Calculated properties

1. antifluorite Mg₂Si: PET-OMat-S (machine-learned potential) K0 61 GPa; vs expt.: bulk modulus 55 GPa
2. (110)-oriented orthorhombic MnCoPdNi surface (No. 25), 6.4-Å-thick slab: GGA-PBEsol magnetization M 1.63 μ_B/atom
3. (112̄0)-oriented rhombohedral Sn₂SSe surface (No. 166), 4.1-Å-thick slab: MS2 (remark: doubtful: it includes the strain energy of another functional's geometry) γ_surf 0.15 J/m²
4. gamma-Li₃BN₂: r²SCAN (remark: doubtful: it includes the strain energy of another functional's geometry) ΔHf -0.93 eV atom⁻¹; vs expt.: Li3BN2 (phase not stated): formation enthalpy -534.5 kJ/mol, or -0.9233 eV/atom (298 K, oxide melt solution calorimetry)
5. rhombohedral Ti₄C₃N (No. 166): GGA-PBE N(E) within ~0.2 eV of EF 0.209 states/eV per atom
6. (001)-oriented cubic TaB surface (No. 225), 4.6-Å-thick slab: GGA-PBE N(E) within ~0.2 eV of EF 0.274 states/eV per atom
7. (100)-oriented tetragonal Cd₃Hg₂SeTe₄ surface (No. 119), 9.3-Å-thick slab: r²SCAN (remark: doubtful: it includes the strain energy of another functional's geometry) γ_surf 0.23 J/m²
8. rhombohedral GaZnInO₄ (No. 160), phosphorus dopant on an oxygen site (next to 1 Ga and 3 In), 1/16 substitution: GGA-PBEsol (remark: doubtful) net spin magnetisation per cell 0.368 μB, largest local spin magnetic moment μ_spin 0.095 μB
9. trigonal In₄Te₂SeS (No. 156), -3% biaxial strain in the (0001) plane: HSEsol theoretical largest gap near EF 0.794 eV, theoretical E_gap (HOMO-LUMO) 0.794 eV
10. cubic AlN (No. 216), neutral nitrogen self-interstitial, 54-atom cell, Al-rich growth conditions: PBE+D4 (remark: doubtful: it includes the strain energy of another functional's geometry) formation energy 7.69 eV
11. trigonal HfZr₂S₆ (No. 164): r2SCAN+D3(BJ) cell length a 3.653 Å, unit-cell edge length c 17.55 Å
12. (112̄0)-oriented hexagonal MoRu surface (No. 187), 9.6-Å-thick slab: GGA-PBEsol N(E) within ~0.2 eV of EF 1.010 states/eV per atom
13. orthorhombic ZnCd₃S₃Se (No. 38): Stillinger-Weber (force field) speed of sound (shear waves, polycrystal) 2.824 km s⁻¹, Debye temperature from elastic wave velocities 322.2 K
14. (110)-oriented monoclinic Ge₃Si surface (No. 12), H-terminated 11.4 Å slab: GGA-PBEsol γ (relative to bulk and molecular H₂) 0.359 J/m²
15. SiSSe, I substituting for Se in a sheet, 1 in 12: GGA-PBE (remark: doubtful) substitution energy 0.42 eV
16. orthorhombic MgZnO₂ (No. 65): GGA-PBEsol cell volume per atom 12.4 Å³/atom
17. CuPt-ordered InAlP₂ (No. 160), mercury dopant on an indium site, 1/7 substitution: DFT-LDA substitution energy 1.36 eV
18. matlockite-type BaFCl: GGA-PBE elastic tensor component C44 18.11 GPa, VRH Poisson's ratio 0.308, vL (polycrystal) 3.829 km s⁻¹, speed of sound (shear waves, polycrystal) 2.018 km s⁻¹, Debye temperature from elastic wave velocities 232.9 K; vs expt.: C44 20.4 GPa (sound velocities)
19. CdHgZn3S5 (R3m), (11-20) surface, 7.8 Å film: PET-OMat-S (machine-learned potential) γ_surf 0.26 J/m²
20. fluorite-type CoSi2 (Fm-3m), neutral Co vacancy, 24-atom cell, Co-rich: MACE-MPA-0 (machine-learned potential) formation energy 2.84 eV
21. AlAs, slab model of the (110) surface, ~12 Å thick, outermost As replaced by Sb: GGA-PBE EA 4.22 eV
22. orthorhombic WMoS₄ (No. 51), niobium dopant on a molybdenum site, 1/4 substitution: optB88-vdW (remark: doubtful: it includes the strain energy of another functional's geometry) substitution energy -0.50 eV
23. (100)-oriented monoclinic YNbO₄ surface (No. 4), 10.2-Å-thick slab: r²SCAN EA 3.80 eV
24. monoclinic TiSnS₄ (No. 10), gallium dopant on a tin site, 1/4 substitution: r2SCAN+rVV10 N(E) within ~0.4 eV of EF 0.194 states/eV per atom
25. (100)-oriented orthorhombic SnGeO₄ surface (No. 65), 12.9-Å-thick slab: PBE+D3 ionisation energy 7.93 eV
26. SrPd2Ge2 (I4/mmm), Au substituting for Pd, 1 in 10: GGA-PBEsol N(E) within ~0.4 eV of EF 0.519 states/eV per atom
27. Ag3HgLi12 (Pm-3m): PBE+D3 (remark: doubtful: it includes the strain energy of another functional's geometry) ΔHf -0.19 eV atom⁻¹
28. tetragonal InAg₃ (No. 139): PBE+D4 N(E) within ~0.2 eV of EF 0.310 states/eV per atom, mean carrier speed at the Fermi energy 11.59 10⁵ m/s
29. (001)-oriented tetragonal GeSiO₄ surface (No. 113), 5.6-Å-thick slab: PET-OMat-S (machine-learned potential) γ_surf 0.76 J/m²
30. monoclinic SnPtSSe₃ (No. 6): rev-vdW-DF2 cell length a 6.519 Å, length of lattice vector b 3.782 Å, unit-cell edge length c 11.08 Å, mass density 7.088 g cm⁻³, average nearest-neighbor distance ⟨dNN⟩ 2.519 Å, β angle of the conventional unit cell 91.18 degrees
31. hexagonal TaMoTe₄ (No. 187), neutral interstitial oxygen, 24-atom simulation cell: GGA-PBE (remark: doubtful: the average over energy may be far from the value at the Fermi level itself, and can even change the other way) N(E) within ~0.4 eV of EF 0.413 states/eV per atom
32. cubic ScAl₃N₄ (No. 215): GGA-PBE cell volume per atom 11.6 Å³/atom